MoRu3Al2 (space group P4/mmm) by DFT-PBEsol -> incompressibility 243 GPa
Be2Mg2Se3Te (space group R3m, No. 160), -2% uniaxial strain along [1-100] by DFT-PBEsol -> computed band gap 0.8 eV
La2Pt4ZnAg3 (space group C222, No. 21), +2% biaxial strain in the (100) plane, other dimensions held by DFT-HSE06 -> electronic density of states near the Fermi level (within about 0.2 eV) 0.278 states/eV per atom, E(ε) − E(0) 11.87 meV per atom, mean biaxial stress (tension positive) 4.316 GPa
Mg4CdZnO6 (space group P-3m1, No. 164), -2.4% uniaxial strain along [0001] by WC -> computed Eg^dir 2.404 eV
alpha-Zn2V2O7 (space group C2/c, No. 15), +3% biaxial strain in the (001) plane by DFT-r2SCAN -> volume 14 Å3/atom [expt.: unstrained Zn2V2O7 (C2/m): volume 12.71 Å³/atom (diffraction)]
MgV2Ga4 (space group I4/mmm, No. 139) by r2SCAN-L -> heat of formation -0.2 eV per atom
Mg2Sc6N (space group Fm-3m, No. 225) by DFT-r2SCAN -> volume 21 Å3/atom
LiNa2CuO2 (space group I4/mmm, No. 139) by DFT-PBEsol (remark: without LO-TO splitting) -> highest optical phonon frequency at Γ 786 cm⁻¹
MgZn3S4 (space group P3m1, No. 156) by DFT-HSE06 (remark: without LO-TO splitting) -> highest optical phonon frequency at Γ 389 cm⁻¹
LiRh2Si (space group Immm, No. 71) by r2SCAN+rVV10 -> electronic density of states near the Fermi level (within about 0.4 eV) 0.230 states/eV per atom
Ba2RuAgC (space group P4/mmm) by MACE-MPA-0 (machine-learned potential) -> incompressibility 45 GPa
ZnSnP2 (space group P-4m2), +2% biaxial strain in the (001) plane, other dimensions held by vdW-DF3-opt1 -> computed Eg^dir 0.308 eV [expt.: ZnSnP2 (chalcopyrite, I-42d): band gap 1.45 eV (300 K, direct, undoped)]
Sr2Mg2SiGe (space group Pmc2_1, No. 26) by DFT (LDA) -> computed band gap 0.0 eV
LuAu4Sn (space group P6/mmm, No. 191) by HSEsol -> computed band gap 0.0 eV
Au2ZnGeTe4 (space group I-4, No. 82) by BLYP -> volume 33 Å3/atom
Al6PAs5 (space group C222) by DFT-r2SCAN -> cell parameter a 5.642 Å, length of lattice vector b 16.92 Å, c-axis lattice parameter 5.642 Å, density 3.499 g/cm^3, nearest-neighbor distance averaged over all atoms 2.426 Å, shortest Al–X distance (X in the first shell) 2.391 Å